Computed values

CdHg2Te6Zn3 (#156) by PET-MAD-S 1.6+D3(BJ) (machine-learned potential) => bulk modulus B0 45 GPa
TiTaNbC3 (P4mm) by PBEsol => elastic stiffness constant C33 685.2 GPa, elastic stiffness constant C44 181.0 GPa, ν_VRH 0.217, aggregate compressional wave velocity VP 8.035 km/s, aggregate shear-wave velocity VS 4.828 km/s, elastic-constant Debye temperature TD 722.4 K
NaAgF2 (R-3m) by PBEsol (remark: without LO-TO splitting) => highest phonon wavenumber at q = 0 (without LO–TO splitting) 469 cm⁻¹
CdSnO3 (P21/m) by HSE12 => theoretical Eg 2.9 eV [experiment: CdSnO3 (perovskite): band gap 3.0 eV]
AuNi (#129) by LDA => DOS within ~0.2 eV of EF 1.156 states/eV per atom, mean Fermi velocity ⟨vF⟩ 2.200 10⁵ m/s, spin polarization near the Fermi level -56.32 %, maximum local spin moment 0.430 μ_B
Al3Cd2Sr (#191) by LDA => DOS within ~0.2 eV of EF 0.435 states/eV per atom
NiPdZn10 (#12) by HISS => theoretical Eg 0.0 eV
CaIrSn (#129) by PET-OMat-S (machine-learned potential) => lowest zone-center optical phonon frequency (negative if imaginary) 80.75 cm⁻¹
ClLaO3Se (#11) by r2SCAN+D4 (remark: doubtful) => electron effective mass 2.50 mₑ
chalcopyrite BCuSe2 by PBEsol => lowest zone-center optical phonon frequency (negative if imaginary) 74.75 cm⁻¹, κl,avg (300 K) 8.576 W m-1 K-1, in-plane (⊥ c) lattice thermal conductivity at room temperature 8.400 W m-1 K-1, average lattice thermal conductivity of the isotopically pure crystal at room temperature 8.928 W m-1 K-1
GaLa7O12 (#1) by PBEsol => one-third of the trace of the high-frequency dielectric tensor 4.780, static refractive index n(0) averaged over directions 2.186
HKNaP (#156) by PBEsol => theoretical Eg 1.1 eV
B8 BaO, ε_[1-100] = -1.2%, uniaxial by PBEsol+D3(BJ)+SOC => average volume per atom 19 Å^3/atom
STi (#194), ε_[1-100] = -1.2%, uniaxial by HSE06 => average volume per atom 14 Å^3/atom [experiment: unstrained STi (P63/mmc): volume 15.18 Å³/atom (diffraction)]
In2O8SbW (#65) by SevenNet-0 (machine-learned potential) (remark: without LO-TO splitting) => highest phonon wavenumber at q = 0 (without LO–TO splitting) 815 cm⁻¹
ordered CdSn0.5Si0.5P2 (#121) by MACE-MPA-0 (machine-learned potential) => lowest zone-center optical phonon frequency (negative if imaginary) 57.05 cm⁻¹
Br2ClGa (#1) by PET-MAD-S 1.6+D3(BJ) (machine-learned potential) => lowest zone-center optical phonon frequency (negative if imaginary) 70.75 cm⁻¹
CuNiSn4 (#123), +2.4% shear, axes [110] and [001] by HSE06 => DOS within ~0.2 eV of EF 0.344 states/eV per atom, strain energy 0.918 meV atom⁻¹, shear component of the stress tensor 0.555 GPa
CaRuSi2 (#123) by PET-OMAD-S (machine-learned potential) => lowest zone-center optical phonon frequency (negative if imaginary) 127.0 cm⁻¹
ordered HgS0.25Se0.75 (#8), lattice parameters set to Cd4SSe3 values by HSE06 => theoretical Eg 0.0 eV
Al2Na2Po3Te (#42) by r²SCAN => theoretical Eg 1.4 eV
Ag2BiCl6Tl (#146) by r²SCAN => one-third of the trace of the high-frequency dielectric tensor 3.967, static refractive index n(0) averaged over directions 1.992
IrRh5 (#123) by PET-OMAD-S (machine-learned potential) => average volume per atom 14 Å^3/atom
CIn2O (#115) by TASK => theoretical Eg 0.3 eV
AlGa2SbTe3 (#8) by PBEsol0 => theoretical Eg (direct) 1.400 eV
HfSSe (#156), at 8 GPa by PBEsol0 => theoretical Eg (direct) 2.307 eV
CNRu2Ti2 (#6) by LDA => average volume per atom 11 Å^3/atom
ordered Hg0.4Zn0.6S0.4Te0.6 (#160) by PET-OMat-S (machine-learned potential) => bulk modulus B0 44 GPa
As3Cd2NSi2 (#5) by PET-OMat-S (machine-learned potential) => aggregate shear-wave velocity VS 2.525 km/s, elastic-constant Debye temperature TD 304.4 K
Hg3Zn2Te5 (I-4m2), +2.4% uniaxial strain along [001], other dimensions held by HSE06 => theoretical Eg (direct) 0.542 eV, strain energy 3.379 meV atom⁻¹, tension-positive uniaxial stress 1.365 GPa
Ag3CaGe (#99) by r²SCAN => average volume per atom 21 Å^3/atom
BaSrCu2Si2 (P-3m1) by LDA => DOS within ~0.2 eV of EF 0.684 states/eV per atom